Simulation summary

When Ti3WPd2 (Cmmm) (at 3 GPa) is calculated with DFT (r2SCAN), the volume per atom is 15.3 Å³/atom.
Measurements on BaTe3 (P-421m) find a = 7.915, c = 4.43 Å. We ran DFT (PBEsol) on barium tritelluride (P-42$_{1}$m, no. 113) and found that its a is 7.872 angstrom, its c lattice constant is 4.259 angstrom, its density is 6.545 g/cm3 and its nearest-neighbor distance averaged over all atoms is 3.072 angstrom.